Simulation summary

PBEsol gives the (010) surface of orthorhombic PtSi (space group Pnma) (5.4 Å film) a surface energy of 1.7 J/m2.
PBE gives ordered In₀.₅Ga₀.₅P₀.₂₅As₀.₇₅ (space group C2) an energy of formation of -0.3 eV/atom.
rSCAN gives α-Ga2O3 (space group R-3c) a calculated smallest direct gap of 3.675 eV. Experiment gives it a smallest direct gap of 5.3 eV (α (corundum)).
revPBE predicts that a (110)-oriented surface of beta-LiPb (12.4 Å slab) (remark: doubtful: it includes the strain energy of another functional's geometry) has a surface energy of 0.3 J/m2.
PET-OMat-S (machine-learned potential) predicts that ordered Cd₀.₂₅Hg₀.₇₅Se (space group P4̄3m) has a bulk modulus of 41 GPa.
PBEsol predicts that a (001)-oriented surface of ordered Hf₀.₅Zr₀.₅O₂ (space group P2₁) (15.6 Å slab) has an electron affinity of 1.5 eV.
SevenNet-l3i5 (machine-learned potential) gives HfTi₂N₃ (space group P3̄m1) an energy of formation of -1.8 eV/atom.
PBEsol gives a Ge_Al center in ordered Ga₀.₇₅Al₀.₂₅As (space group Amm2) (doped with 16.7% germanium) a lattice constant a of 4.035 Å, a lattice constant b of 8.059 Å, a lattice constant c of 11.41 Å, a mean distance from the doped site to its 4 nearest neighbours of 2.475 Å and a change in volume per atom of 0.826 %.
PBE gives inverse spinel Zn₂SnO₄ (space group Imma) a lattice constant a of 6.095 Å, a lattice constant b of 6.325 Å and a lattice constant c of 8.813 Å.
PBEsol predicts that a (110)-oriented surface of fcc Co (8.6 Å slab) has a mean distance to the nearest neighbour of 2.357 Å, a distance between the film's outermost nuclei of 7.122 Å and a shortest distance between two atoms of 2.329 Å.
PBE predicts that a neutral N vacancy (site 1 of 6) in ScAl5N6 (space group Cm) (36-atom cell) has a calculated widest gap near the Fermi level of 1.780 eV and a calculated gap between filled and empty levels of 0.000 eV.
r²SCAN gives the (10-10) surface of wurtzite InP (space group P63mc) (3.6 Å film) an electron affinity of 3.3 eV. Experiment gives InP (zincblende, F-43m) an electron affinity of 4.38 eV.
PBE gives MgCu5S6 (space group Cm) a density of states within about 0.4 eV of the Fermi level of 0.756 states/eV per atom.
PBE gives a (112̄0)-oriented surface of ordered Ge₀.₅Sn₀.₅C (space group R3m) (5.1 Å slab) a surface energy of 0.7 J/m2.
r²SCAN gives the (110) surface of ZrTiO4 (space group C2/m) (3.7 Å film) a calculated smallest direct gap of 4.283 eV. Experiment gives bulk ZrTiO4 (alloy, Pbcn) a band gap of 3.65 eV (diffuse reflectance at room temperature).
PBEsol gives Ti2GaAl (space group Pmmm) (remark: doubtful: it includes the strain energy of another functional's geometry) an energy of formation of -0.5 eV/atom.